compound & space group & case & experimental value & method & remark & result \\
\hline
V$_5$Cr & P6$_3$/mmc & - & - & DFT-LDA & doubtful: it includes the strain energy of another functional's geometry & energy of formation 0.09 eV per atom \\
ordered In$_{0.5}$Ga$_{0.5}$ & Cmmm & - & - & GGA-PBEsol & - & volume 21.7 Å³ per atom \\
PtV$_2$Te$_6$ & C2/m & - & - & rVV10 & - & density of states within about 0.2 eV of the Fermi level 0.678 states/eV per atom; spin polarisation near the Fermi level 52.67 %; shear modulus (Hill average) 16.94 GPa; Young's modulus (Hill average) 44.18 GPa; largest spin moment on one atom 1.447 μB; Poisson's ratio (Hill average) 0.304 \\
AlSnS$_2$ & I4/mcm & (100) surface plane, d$_{slab}$ = 3.9 Å & - & GGA-PBEsol & - & work function 4.96 eV \\
YAlO$_3$ perovskite & - & Pb$_{Al}$ defect, 1/8 substitution & - & WC & - & calculated widest gap near the Fermi level 2.433 eV; calculated gap between filled and empty levels 0.213 eV \\
Fe$_5$Co$_6$Al & C2/m & - & - & GGA-PBEsol & - & volume 11.1 Å³ per atom \\
Ga$_4$Al$_3$P$_3$As$_4$ & R3m & - & - & PET-OMat-S (machine-learned potential) & - & energy of formation -0.43 eV per atom \\
CaMnF$_6$ & R$\bar{3}$ & - & a = 5.21, c = 14.13 Å (LiSbF6 type) & r²SCAN & - & lattice constant a 5.193 Å; lattice constant c 14.21 Å \\
CoGa$_2$ & I4/mmm & - & - & WC & - & density of states within about 0.2 eV of the Fermi level 0.554 states/eV per atom \\
AgPt$_3$Au$_4$Al$_8$ & P1 & - & - & PET-OMat-S (machine-learned potential) & - & bulk modulus 110 GPa \\
HfTiMoSi$_6$ & P2 & neutral Si$_{Ti}$ defect, 36-site supercell & - & HSE12s & - & density of states within about 0.4 eV of the Fermi level 0.255 states/eV per atom \\
FrOsF$_6$ & R$\bar{3}$ & (11$\bar{2}$0) surface plane, d$_{slab}$ = 8.1 Å & - & r2SCAN+D3(BJ)-ATM & - & ionization potential 7.28 eV \\
ordered Al$_{0.8}$In$_{0.2}$P$_{0.6}$Sb$_{0.4}$ & Imm2 & - & - & HSE & - & calculated band gap 1.32 eV \\
NaSbS$_2$ & - & (001)-oriented film, approximately 11 Å thick & - & HSE & - & ionization potential 4.91 eV \\
CaRhAl$_5$ & P4/mmm & Cd$_{Al}$ defect (12-fold site), 1/20 substitution & - & SOGGA11 & - & density of states within about 0.4 eV of the Fermi level 0.385 states/eV per atom \\
PdIr$_2$Si$_2$ & C2/m & - & - & r²SCAN & - & volume 14.4 Å³ per atom \\
ZrAuIn & F$\bar{4}$3m & - & - & r²SCAN & - & energy of formation -0.62 eV per atom \\
Si$_6$CGe$_5$ & P1 & - & - & LC-ωPBE+SOC & - & calculated widest gap near the Fermi level 4.903 eV; calculated gap between filled and empty levels 4.903 eV \\
HfTiNi2 & P21/m & (010) surface, 5.9 Å film & - & r2SCAN+rVV10 & - & surface energy 2.58 J/m² \\
Y$_3$Pd$_4$Ga$_4$ & Immm & - & - & PET-MAD-S 1.6 (machine-learned potential) & - & shear modulus (Hill average) 28.80 GPa; Young's modulus (Hill average) 78.91 GPa; Poisson's ratio (Hill average) 0.370; longitudinal speed of sound in a polycrystal 4.236 km/s; transverse speed of sound in a polycrystal 1.924 km/s; elastic Debye temperature 242.7 K \\
ordered In$_{0.4}$Al$_{0.6}$N & C2 & (100) surface plane, d$_{slab}$ = 3.6 Å & - & N12 & - & electron affinity 3.98 eV \\
UCu$_2$Si$_2$ & I4/mmm & (100) surface plane, d$_{slab}$ = 5.8 Å & - & r²SCAN & - & net moment 0.64 μB per atom \\
hcp Co & P63/mmc & (0001) surface, 6.0 Å film & work function = 5.1 eV (hcp, (0001) face, 300 K, photoemission) & DFT-LDA & - & work function 5.41 eV \\
GaAlN2 & Pca21 & (100) surface, 5.4 Å film & - & DFT-LDA & doubtful: it includes the strain energy of another functional's geometry & surface energy 2.00 J/m² \\